DFT results

GeNbNi in Pnma
functional: r2SCAN meta-GGA
mass density: 8.78 g/cm3
energy above the lowest-energy combination of other phases: -99 meV/atom
atomisation energy per atom: 5.52 eV/atom
DOS at the Fermi level: 0.55 per eV per atom

Gd2MgO4 in Pnma
functional: r2SCAN meta-GGA
volume per atom: 13.3 Å^3/atom

GaHgInSe4 (102) in I-4
functional: r²SCAN+rVV10
surface energy per unit area: 0.55 J/m2

Sr2AlGe3 in Pnma
functional: DFT (PBEsol)
computed electronic band gap: 0.00 eV

orthorhombic Ca2Si
functional: r2SCAN meta-GGA
volume per atom: 27.5 Å^3/atom

KNaO3Ti in C2/c
functional: r²SCAN+rVV10
modulus of rigidity (G): 32 GPa
modulus of elasticity: 83 GPa

Ag4InMg3 in R-3m
functional: r2SCAN meta-GGA
volume per atom: 18.4 Å^3/atom

Y2GaSi in Amm2
functional: r2SCAN meta-GGA
average vacancy-set energy: 2.29 eV

OSbSc2 in Pmmn
functional: r2SCAN meta-GGA
computed electronic band gap: 0.00 eV

olivine-type Mg2S4Si
functional: r²SCAN+rVV10
E_form: -1.34 eV/atom

BiNaO2 in C2/c
functional: a fit to the RPA's screening (on r²SCAN's bands)
inverse screening length: 1.26 Å⁻¹

IrLiO3 in Pmma, no spin
functional: r2SCAN meta-GGA
E_form: -1.24 eV/atom

UPdSb2 in P4/nmm
functional: r²SCAN+rVV10
mass density: 10.50 g/cm3
energy above the lowest-energy combination of other phases: -1 meV/atom
atomisation energy per atom: 4.63 eV/atom
DOS at the Fermi level: 0.67 per eV per atom

AgHg2InTe4 (001) in I-42m
functional: r²SCAN+rVV10
surface energy per unit area: 0.23 J/m2

Nb3SiC in Cmcm, interstitial S
functional: r2SCAN meta-GGA
change in total magnetic moment of the cell on adding one S atom: 0.00 Bohr magnetons

KBiS2 in R-3m
functional: the study of doping limits (r²SCAN, against HSE06's band edges)
n-type Fermi-level limit below EC: 0.13 eV
EF − EV at the p-type doping limit: 0.73 eV
max(n-type doping limit below CBM, p-type doping limit above VBM): 0.73 eV

zinc-blende ZnS in F-43m
functional: r²SCAN+rVV10
conduction-band density of states effective mass: 0.20 m₀
density of states effective mass of holes mdh: 2.19 m₀
minimum CB to CB+1 separation ΔE_min around the CBM: 3.97 eV
lightest principal electron mass: 0.20 m₀
effective electron mass mn* in the direction of largest mass: 0.20 m₀
magnitude of the exchange splitting of the conduction band edge: 0.00 eV
experimental value: electron mass 0.34 m_e (cubic)

La2P3Pd6 in P-62m
functional: r2SCAN meta-GGA
volume per atom: 18.1 Å^3/atom

AsCdClO2 (10-1) in P21/m
functional: r²SCAN+rVV10
remark: about 1.4 eV more on a face of like energy; the crystal distorts in a learned potential
electron affinity χ from a semilocal functional: 2.60 eV
ionization potential (semilocal DFT): 5.68 eV

CaO8Zn7 in P3m1
functional: r²SCAN+rVV10
modulus of rigidity (G): 34 GPa
modulus of elasticity: 94 GPa

Ba6Pt (010) in Pnma
functional: RPBE
Ead of H using RPBE: -0.558 eV

Ni5Ir4 in I4/mmm
functional: r2SCAN meta-GGA
modulus of rigidity (G): 134 GPa
modulus of elasticity: 347 GPa

BO7PZn3 in Pna21
functional: evGW0
computed electronic band gap: 6.58 eV

CuPrSe2 in P21/c
functional: r2SCAN meta-GGA
E_form: -1.45 eV/atom

zinc-blende GeSi in F-43m, Ga on Ge's site
functional: the study of a defect (r²SCAN, against HSE06's band edges)
defect formation energy E_f (EF at midgap, most favorable chemical potentials): 0.22 eV

GeF2 in P212121
functional: r²SCAN+rVV10
volume per atom: 15.2 Å^3/atom
experimental value: volume 16.73 Å³/atom (diffraction)

HgPb26 (111) in Fm-3m
functional: r2SCAN meta-GGA
surface energy per unit area: 0.29 J/m2

Cu8Ga7O16Rh in C2/m
functional: r²SCANh
magnetization M: 0.00 Bohr magnetons per atom

AlN2Zr3 in P63/mmc
functional: r2SCAN meta-GGA
mass density: 6.11 g/cm3
energy above the lowest-energy combination of other phases: 46 meV/atom
atomisation energy per atom: 6.48 eV/atom
DOS at the Fermi level: 0.39 per eV per atom

Cs2Cu2Se4Ti in P42/mcm
functional: r²SCAN+rVV10
computed electronic band gap: 1.55 eV

F48S7Te in Im-3m
functional: r²SCAN+rVV10
mass density: 2.66 g/cm3
energy above the lowest-energy combination of other phases: 17 meV/atom
atomisation energy per atom: 3.12 eV/atom

AlFeGe in I4mm
functional: r2SCAN meta-GGA
maximum local moment m_max: 1.55 Bohr magnetons
Js: 0.00 T
Fermi-level spin polarization magnitude: 0.00 %
E(lowest non-FM order) − E(FM): -16 meV per magnetic atom